crystal; space group; system; functional; remark; result; experiment
Li3PO4; P-3m1; -; r²SCAN+D3(BJ); without LO-TO splitting; highest Γ-point phonon frequency 1053 cm^-1; Li3PO4 (Pnma): highest zone-centre phonon 1153 cm⁻¹ (powder, infrared absorption)
Ga3AlPAs3; R3m, #160; at 4 GPa; PBEsol; without LO-TO splitting; highest Γ-point phonon frequency 397 cm^-1; -
ordered Mg0.5Hg0.5Te; P-4m2, #115; -; HISS; -; V/N 34.1 A^3/atom; -
RhPt3Zn4; P4/mmm; -; HSE06; -; V/N 14.0 A^3/atom; -
TiCrRu5Ir; Amm2, #38; at 4 GPa; r2SCAN; -; "a-axis length 3.754 Å; length of lattice vector b 7.584 Å; lattice parameter c 7.565 Å; mass density 12.30 g/cm3; ⟨dNN⟩ 2.590 Å; shortest bond length from Cr to its first coordination sphere 2.554 Å"; -
Cs5AgI4; I4/mmm, #139; -; PET-MAD-S 1.6 (machine-learned potential); -; formation enthalpy -1.49 eV/atom; -
BaSrMgAs2; Cmc21, #36; at 2 GPa; PBEsol; -; V/N 28.2 A^3/atom; -
Na2TiTeO6; R3; -2.4% biaxial strain in the (0001) plane; HSE06; -; V/N 12.0 A^3/atom; -
BaPtSnSi2; I4mm, #107; -; HSE12s; -; V/N 22.0 A^3/atom; -
ordered ZrIn0.5Al0.5; P4/mmm, #123; +1% biaxial strain in the (100) plane, other dimensions held; r2SCAN; without LO-TO splitting; highest Γ-point phonon frequency 296 cm^-1; -
ZrCoGe2; P4/nmm, #129; -; r2SCAN; -; formation enthalpy -0.51 eV/atom; -
CaRe2O8; P-3m1; -; r²SCAN+D3(BJ); -; directional harmonic mean hole mass ⟨1/mh*⟩⁻¹ 3.288 m_e; -
H4NF-III; -; +1.5% shear strain between [110] and [001]; SevenNet-0 (machine-learned potential); without LO-TO splitting; highest Γ-point phonon frequency 3056 cm^-1; unstrained H4NF (P63mc): highest zone-centre phonon 2876 cm⁻¹ (powder, Raman spectroscopy)
LiY2AuO2Te2; P-4m2, #115; +0.8% uniaxial strain along [100]; r2SCAN; without LO-TO splitting; highest Γ-point phonon frequency 469 cm^-1; -
Ti4CN3; R-3m; -; PET-OMAD-S (machine-learned potential); -; formation enthalpy -1.73 eV/atom; -
ε-TiO; -; +4.5% biaxial strain in the (0001) plane; PET-OMat-S (machine-learned potential); -; "elastic strain energy 53.04 meV/atom; average of the two in-plane principal stresses (tension taken as positive) 16.70 GPa"; -